First-principles data

PBEsol + spin-orbit coupling predicts that NiAs-type platinum monobismuthide has an electron-phonon resistivity at 300 K of 15.0 μΩ·cm.
PBEsol + spin-orbit coupling gives AuCu3-type LaTl3 an electron-phonon resistivity at 300 K of 38.0 μΩ·cm.
r2SCAN predicts that tetragonal SrIr2Ge2 (I4/mmm) has an electron-phonon resistivity at 300 K of 18.0 μΩ·cm.
r2SCAN predicts that tetragonal PdTeI (P42/mmc) has an electron-phonon resistivity at 300 K of 69.0 μΩ·cm.
r2SCAN predicts that HfRuSb (F-43m) has an electron-phonon resistivity at 300 K of 51.0 μΩ·cm.
PBEsol predicts that tetragonal LaMnSi (P4/nmm) has an electron-phonon resistivity at 300 K of 220.0 μΩ·cm.
r2SCAN predicts that tetragonal NdAg2Si2 (I4/mmm) has an electron-phonon resistivity at 300 K of 13.0 μΩ·cm.
r2SCAN gives tetragonal Y2Pd2In (P4/mbm) an electron-phonon resistivity at 300 K of 38.0 μΩ·cm.
Experiment gives ScB2 (P6/mmm) a resistivity of 15 μΩ cm (295 K). r2SCAN gives AlB2-type scandium diboride an electron-phonon resistivity at 300 K of 8.7 μΩ·cm.
PBEsol + spin-orbit coupling predicts that tetragonal ThIrSi3 (I4mm) has an electron-phonon resistivity at 300 K of 36.0 μΩ·cm.
r2SCAN predicts that tetragonal LaPtAgAl2 (P4/nmm) has an electron-phonon resistivity at 300 K of 35.0 μΩ·cm.
r2SCAN predicts that cubic Ho4PdGa12 (Im-3m) has an electron-phonon resistivity at 300 K of 26.0 μΩ·cm.